Calculated properties

PBE predicts that tetragonal Cr3O2F4 in P42/mnm has a largest atomic moment of 2.78 μB, a magnetisation of 0.44 T, a size of the spin polarisation at Fermi level of 63 % and a lead of parallel spins over the best other order of -22 meV per magnetic atom.

r2SCAN gives tetragonal Ba5Fe2Po2O6 in I4/mmm a density of 6.77 g/cm³, a cohesive energy of 4.97 eV/atom and a states at Fermi level of 0.09 per eV per atom.

r2SCAN+rVV10 predicts that cubic CaGeO3 perovskite in Pm-3m has a density of 5.17 g/cm³, an energy above competing phases of 94 meV/atom and a cohesive energy of 5.47 eV/atom. In the lab, CaGeO3 (perovskite, Pnma) shows a density of 5.17 g/cm³.

r2SCAN gives orthorhombic LiEuF3 in Pnma (metal: Li) a reduction limit against Li of 0.21 V, a capacity for Li of the first step of reduction of 248 mAh/g, an oxidation limit against Li of 2.61 V and a capacity for Li of the first step of oxidation of 62 mAh/g.

PBE predicts that rhombohedral BaCr(BO3)(CO3) in R3c has a largest atomic moment of 2.35 μB, a magnetisation of 0.00 T and a lead of parallel spins over the best other order of 0.0 meV per magnetic atom.

r2SCAN+rVV10 predicts that WMoCl6 in P1 has a density of 4.58 g/cm³, an energy above competing phases of 5 meV/atom and a cohesive energy of 3.93 eV/atom.

r2SCAN predicts that tetragonal Li3Zn2PN4 in I-42m has a density of 4.19 g/cm³ and a cohesive energy of 3.50 eV/atom.

PBEsol, harmonic predicts that orthorhombic BaAgO2Cl in Fmmm has a lowest optical phonon at Γ (negative if imaginary) by PBEsol of 33 cm⁻¹, a highest phonon at Γ without the LO shift by PBEsol of 603 cm⁻¹, a lowest phonon among the waves that double the cell (negative if imaginary) by PBEsol of 17 cm⁻¹, a most imaginary phonon (negative, or 0 if there is none) by PBEsol of 0 cm⁻¹, a top of the phonon spectrum by PBEsol of 637 cm⁻¹ and a mean phonon frequency by PBEsol of 243 cm⁻¹.

r2SCAN+D4 predicts that Li3MoBr6 in P-62m has a volume of 23.8 Å³/atom.

PET-MAD corrected by r2SCAN gives thorite (thorium silicate) (temperature: 1200) a mean linear thermal expansion from 300 K to 1200 K in dynamics under a potential corrected by DFT of 4.3 10⁻⁶/K, a largest less least expansion among the cell's axes, from 300 K to 1200 K, in dynamics under a potential corrected by DFT of 2.6 10⁻⁶/K and a size of the mean linear thermal expansion from 300 to 1200 K of 4.3 10⁻⁶/K.

PBE gives cubic TiVRhAl in F-43m a volume of 14.7 Å³/atom.

HSEsol gives cubic Rb2AuRhBr6 in Fm-3m an energy of formation of -0.99 eV/atom.

r2SCAN predicts that trigonal Cs3Au(CN)2 in P-3m1 has a density of 4.62 g/cm³, an energy above competing phases of 86 meV/atom and a cohesive energy of 4.15 eV/atom.

r2SCAN gives orthorhombic Na3BiO4 in Cmmm a calculated least direct gap of 1.46 eV. In the lab, Na3BiO4 (monoclinic, P2/c) shows a band gap of 2.61 eV (powder).

HSE06 predicts that hexagonal cadmium hydroxybromide (Cd(OH)Br) in P63mc has a calculated band gap of 2.89 eV.

a learned potential, which relaxed it where DFT didn't gives monoclinic KTl3Se2 in C2/m a volume, as a learned potential alone relaxes it of 30.72 Å³ per atom, a formation energy, as a learned potential alone relaxes it of -0.531 eV per atom and an energy above rivals, as a learned potential alone relaxes it of 47 meV per atom.